DFT results

Formula  Symmetry  System  Functional  Result  experimental value
monoclinic TiAl2  #10  -  HSE06  theoretical band gap 0.00 eV  -
AlSb  -  -  r2SCAN  formation energy -0.27 eV/atom  formation enthalpy = -50.4 kJ/mol
tetragonal Mn2CoAl  #99  -  SCAN  net magnetic moment 1.93 μB/atom  Mn2CoAl (inverse Heusler, F-43m): saturation moment per atom = 0.5 μB
Ga2AlN2As  P3m1  -  vdW-DF-cx  density of states within about 0.2 eV of the Fermi level 0.157 states/eV per atom  -
monoclinic Be2Zn2TeSe3  #6  +2% (100) biaxial strain  r²SCAN+SOC  volume 21.9 Å³/atom  -
NaCl-type HfC  -  +1% (111) biaxial strain  PBEsol  lowest optical phonon at the zone centre (negative if imaginary) 431.3 cm⁻¹  -
MgMnC2O6  R-3  -0.5% biaxial strain in the (10-10) plane  M08-SO  largest spin moment on one atom 4.596 μB  -
rhombohedral Sr2PtPd3  #166  -  HSE06  theoretical band gap 0.00 eV  -